HoTe3 (Cmcm, no. 63) by r2SCAN+rVV10 -> bulk modulus 47 GPa
Ta4NbRe3 (Pmmm, no. 47) by r2SCAN meta-GGA -> bulk modulus 268 GPa
Bi7IrAs8S24 (P1, no. 1) by r2SCAN+rVV10 -> bulk modulus 39 GPa
Sc3AlO (Pm-3m) by r2SCAN+rVV10 -> bulk modulus 111 GPa
Zr6ON2 (Pnnm, no. 58) by r2SCAN meta-GGA -> bulk modulus 164 GPa
K5ScO4 (Pmmn, no. 59) by r2SCAN meta-GGA -> bulk modulus 39 GPa
Y3MoO6 (R-3, no. 148) by r2SCAN meta-GGA -> bulk modulus 160 GPa
Ga3AsTe3 (Cm, no. 8) by r2SCAN+rVV10 -> bulk modulus 43 GPa
Dy4Te3S4 (C2/m, no. 12) by r2SCAN meta-GGA -> bulk modulus 56 GPa
CuMg2GaS4 (I-42m) by r2SCAN+rVV10 -> bulk modulus 72 GPa
CuBeGaSe3 (Cc, no. 9) by r2SCAN meta-GGA -> bulk modulus 72 GPa
AgSbTe (C2/m) by r2SCAN meta-GGA -> bulk modulus 27 GPa
Ba4Ag3In (Pm, no. 6) by r2SCAN meta-GGA -> bulk modulus 23 GPa
Ti3Sn7O20 (Cmmm) by r2SCAN meta-GGA -> bulk modulus 216 GPa
Sr8Bi5As (I-4, no. 82) by DFT (PBEsol) -> bulk modulus 33 GPa
LiAuI4 (P2_1/c, no. 14) by r2SCAN+D4 -> bulk modulus 15 GPa
Bi2Cu5B4O14 (P-1) by r2SCAN meta-GGA -> bulk modulus 65 GPa
B20 CoSi by DFT-LDA -> bulk modulus 256 GPa; vs observed: bulk modulus 207 GPa
GdTiSbO6 (Pna21) by r2SCAN meta-GGA -> bulk modulus 183 GPa
La2NiPtO6 (P2_1/c, no. 14) by r2SCAN meta-GGA -> bulk modulus 169 GPa
La4WSi5O18 (P1, no. 1) by r2SCAN meta-GGA -> bulk modulus 77 GPa
FeNi5 (C2/m) by r2SCAN meta-GGA -> bulk modulus 212 GPa
TmMgIn (P-62m) by r2SCAN meta-GGA -> bulk modulus 61 GPa
CuCdGaS3 (Cm, no. 8) by r2SCAN+rVV10 -> bulk modulus 78 GPa